Q: What does r2SCAN+U give for Ca₁₀CoCr₉O₃₈(O₂) (C2)?
A: The mean atomic volume is 14 Å^3/atom.

Q: What does r2SCAN+rVV10 give for CsLi₃Ba₄As₃ (P3m1)?
A: The mean atomic volume is 36 Å^3/atom.

Q: What does r2SCAN give for Ca12Te4O25 (P1)?
A: The mean atomic volume is 14 Å^3/atom.

Task: estimate the vdW-DF3-opt2 result for Sr₂Pb₄(OH)₂S₅ (C2).
Answer: mean atomic volume 22 Å^3/atom

Q: What does r2SCAN give for CsZr₁₆Se₁₈ (Pmm2)?
A: The mean atomic volume is 22 Å^3/atom.

Q: What does r2SCAN give for CdGeO3 ilmenite (R-3)?
A: The mean atomic volume is 11 Å^3/atom.
In experiments on CdGeO3 (C2/c), the volume is 13.41 Å³/atom (diffraction).

Q: What does r2SCAN+rVV10 give for Be₃Si₃B₂As₈ (P-4)?
A: The mean atomic volume is 17 Å^3/atom.

Task: estimate the r2SCAN+rVV10 result for Sr₄LaAsSe₄ (I4/m).
Answer: mean atomic volume 30 Å^3/atom

Task: estimate the HSE06 result for Zn₂I₃F (Cmc2₁).
Answer: mean atomic volume 38 Å^3/atom

Task: estimate the r2SCAN result for Ba2AgScO4 (P4/mmm).
Answer: mean atomic volume 18 Å^3/atom

Task: estimate the r2SCAN result for Zr₆Zn₇Al₁₃ (Cmmm).
Answer: mean atomic volume 17 Å^3/atom

Q: What does r2SCAN+U+rVV10 give for Cu₇Al₂O₁₀ (P-1)?
A: The mean atomic volume is 10 Å^3/atom.

Q: What does r2SCAN give for Y2Ta3Ge4 (Pnma)?
A: The mean atomic volume is 19 Å^3/atom.

Q: What does r2SCAN give for Zr₂Pt₂InSb (P-4m2)?
A: The mean atomic volume is 22 Å^3/atom.

Task: estimate the r2SCAN result for Li₃AlO₂ (P-3m1).
Answer: mean atomic volume 12 Å^3/atom

Task: estimate the r2SCAN+rVV10 result for SiAs₂Te₄ (P4₂/m).
Answer: mean atomic volume 34 Å^3/atom

Task: estimate the r2SCAN result for BaAgP (P6₃/mmc).
Answer: mean atomic volume 26 Å^3/atom
In the lab, it shows a volume of 25.76 Å³/atom (diffraction).

Q: What does HSE06 give for YbGa₇Al₇SiAs₁₆ (C2)?
A: The mean atomic volume is 23 Å^3/atom.

Task: estimate the r2SCAN+U result for FeGa(AsO₄)₂ (C2/m).
Answer: mean atomic volume 11 Å^3/atom

Task: estimate the r2SCAN result for Na2ThMoO6 (Cmc21).
Answer: mean atomic volume 15 Å^3/atom

Q: What does r2SCAN+rVV10 give for Cs₃SnPo₃ (C2/m)?
A: The mean atomic volume is 50 Å^3/atom.

Task: estimate the r2SCAN+rVV10 result for HgBiAs (P3m1).
Answer: mean atomic volume 27 Å^3/atom

Task: estimate the HSE06 result for Zn₄PSeSCl (Pmmn).
Answer: mean atomic volume 22 Å^3/atom

Q: What does r2SCAN give for Pb₄GeS₅ (P1) (no spin)?
A: The mean atomic volume is 26 Å^3/atom.